monoclinic ordered RuGe₀.₅Si₀.₅ (space group P2₁, no. 4) | PET-MAD-S 1.6 (machine-learned potential) | volume: 13.8 Å³ per atom
monoclinic ordered Hf₀.₅Ti₀.₅SSe (space group Pm, no. 6), two-dimensional structure, 1-layer | PBE+D3(BJ) | work function φ: 5.38 eV
indium monoantimonide, (110) slab, 7.0 Å slab | r2SCAN+rVV10 (remark: doubtful: it includes the strain energy of another functional's geometry) | surface energy: 0.56 J m-2
A7 elemental antimony, (0001) slab, 18.4 Å slab | PBE (remark: doubtful: the k-mesh, or the interpolation on it, may be too coarse) | electronic DOS in a window of about ±0.2 eV centered on the Fermi energy: 0.104 states/eV per atom
Ca4CdO5 (space group Immm) | MACE-MPA-0 (machine-learned potential) | ΔEf: -2.72 eV per atom
rhombohedral ordered CdHf₀.₅Ti₀.₅O₃ (space group R3, no. 146) | HSE06 (remark: doubtful: it includes the strain energy of another functional's geometry) | mixing energy relative to CdHfO₃ and CdTiO₃ in the R3c structure: 10.50 meV atom⁻¹
orthorhombic GaScO₃ (space group Pnma, no. 62), (100) slab, 8.1 Å slab | PBE | electron affinity: 3.81 eV
cubic SnOS (space group P2₁3, no. 198), neutral sulfur monovacancy, vs. pure elements, 24 atoms/cell | PBEsol | ΔEf: 1.15 eV
triclinic Ga₃In₄As₄Sb₃ (space group P1, no. 1), neutral gallium monovacancy (site 2 of 3), vs. pure elements, 28 atoms/cell | MACE-MPA-0 (machine-learned potential) | ΔEf: 1.56 eV
monoclinic SnSSe (space group C2/m, no. 12) | LDA | theoretical largest energy gap near the Fermi level: 0.541 eV | theoretical HOMO-LUMO gap: 0.541 eV; vs observed: SnSSe (alloy, P-3m1): band gap = 1.59 eV (nanostructure, diffuse reflectance)
orthorhombic ScHO₂ (space group Cmc2₁, no. 36) | r2SCAN+D3(BJ) | volume: 10.5 Å³ per atom
trigonal ordered GaAs₀.₅Sb₀.₅ (space group P3m1, no. 156), (11-20) slab, 10.6 Å slab | r²SCAN | surface energy: 0.47 J m-2
3R-indium(II) selenide, two-dimensional structure, 2L | rev-vdW-DF2 | electron affinity: 4.88 eV; vs observed: InSe (layered, R3m): electron affinity = 4.45 eV (few layers)
cubic InAgAu (space group F-43m, no. 216), magnesium substitutional on indium, on 1 of 8 sublattice sites | PET-OMat-S (machine-learned potential) | ΔE_sub: -0.27 eV
tetragonal NiCo₂Fe (space group I-4m2, no. 119) | WC | electronic DOS in a window of about ±0.2 eV centered on the Fermi energy: 0.828 states/eV per atom | average band velocity magnitude at EF: 3.178 10⁵ m/s | spin polarisation of the electronic states near the Fermi level: -57.19 % | highest spin moment of any atom: 2.569 μB
orthorhombic ordered Rb₀.₅K₀.₅AlF₄ (space group Cmmm, no. 65), neutral fluorine monovacancy (site 3 of 3), supercell of 24 atoms | PBEsol | total spin moment per cell: 1 μB | highest spin moment of any atom: 0.027 μB